Calculated properties

## NbP (space group No. 109), -3% uniaxial strain along [110]
PET-OMAD-S (machine-learned potential) results
lowest optical phonon at the zone centre (negative if imaginary): 171.3 cm⁻¹

## beta-Ge3N4 (space group No. 176)
HSEsol results
calculated smallest direct gap: 3.459 eV

## Fe2RuPd (space group Pmmm), on the lattice of Fe2CoPd
r2SCAN results
calculated band gap: 0.00 eV

## Li3Ag3PAs (space group P3m1), +1% uniaxial strain along [0001]
PBEsol results
mean transverse strain: -0.132 %

## HfZrCN (space group No. 10), -0.5% uniaxial strain along [001]
PBEsol results
lattice constant a: 5.624 Å
lattice constant b: 3.244 Å
lattice constant c: 5.591 Å
density: 10.21 g/cm³
mean distance to the nearest neighbour: 2.285 Å
shortest distance from N to its first shell of neighbours: 2.295 Å

## Ba2LaNbO6 (space group No. 12), -2% biaxial strain in the (100) plane
PBEsol results
remark: doubtful
mean electron mass: 0.77 electron masses

## Bi2Te2Se, nanosheet, +2.4% biaxial strain in its plane
PBE+D3 results
energy relative to the unstrained cell: 9.044 meV/atom
mean in-plane stress, positive in tension: 1.782 N/m

## B2NAs (space group No. 35)
HSE06@PBE results
calculated band gap: 0.95 eV

## CaCO3 (space group No. 62)
PBE+D3(BJ) results
calculated band gap: 4.71 eV

## InGa2Sb3Te9, nanosheet
PBEsol results
lattice constant a: 7.171 Å
mean distance to the nearest neighbour: 2.881 Å
height between the outermost atoms: 7.000 Å

## Li6S2HI (space group No. 5), +3% biaxial strain in the (001) plane, other dimensions held
PBEsol results
mean electron mass: 0.47 electron masses

## FeNi (space group No. 221)
PBEsol results
net moment: 1.75 μB per atom
experiment: Fe0.5Ni0.5 (alloy, Fm-3m): saturation moment per atom 1.56 μB (single crystal, 300 K, disordered, volume magnetization)

## Co2NiGe6 (space group No. 164)
PET-OMat-S (machine-learned potential) results
remark: without LO-TO splitting
top optical phonon: 254 cm⁻¹

## Cd2LaTaN4 (space group I-4m2), at 6 GPa
LDA results
calculated band gap: 0.00 eV

## Ag3CdNiSe4 (space group No. 215), +0.5% uniaxial strain along [001]
PET-OMat-S (machine-learned potential) results
volume: 25.3 Å³ per atom

## AgCu4Al5 (space group C2/m), +2.4% uniaxial strain along [010]
r2SCAN results
lattice constant a: 12.23 Å
lattice constant b: 4.159 Å
lattice constant c: 6.980 Å
density: 5.653 g/cm³
mean distance to the nearest neighbour: 2.478 Å
shortest distance from Ag to its first shell of neighbours: 2.637 Å

## ordered W0.25Mo0.75Se2 (space group No. 187), +1.5% biaxial strain in the (0001) plane
GFN1-xTB (tight binding) results
remark: doubtful: it relaxed to a cell whose proportions differ from the given one's by over 8%
calculated band gap: 0.75 eV

## Pd3GaBiS2 (space group No. 166), -1.5% biaxial strain in the (10-10) plane
PBEsol results
density of states within about 0.2 eV of the Fermi level: 0.423 states/eV per atom

## D023 HfAl3 (space group No. 139)
PBEsol results
remark: doubtful: it includes the strain energy of another functional's geometry
energy of formation: -0.41 eV per atom
experiment: formation enthalpy -148 kJ/mol (powder, 300 K, high-temperature direct drop calorimetry)

## Co2PtAl (space group No. 47), +0.8% biaxial strain in the (100) plane
PBEsol results
net moment: 0.62 μB per atom

## Re2VS4Se2, sheet, +2% biaxial strain in its plane
rev-vdW-DF2 results
density of states within about 0.2 eV of the Fermi level: 0.334 states/eV per atom
energy relative to the unstrained cell: 9.337 meV/atom
mean in-plane stress, positive in tension: 2.577 N/m

## AgMnZrO4 (space group No. 74)
PBE+U results
energy of formation: -2.35 eV per atom

## Li2CaGeO4 (space group No. 121), -0.5% biaxial strain in the (001) plane
PBEsol results
remark: without LO-TO splitting
top optical phonon: 706 cm⁻¹

## ScGaSe2Te (space group No. 160)
MACE-MPA-0 (machine-learned potential) results
remark: doubtful: it includes the strain energy of another functional's geometry
energy of formation: -0.93 eV per atom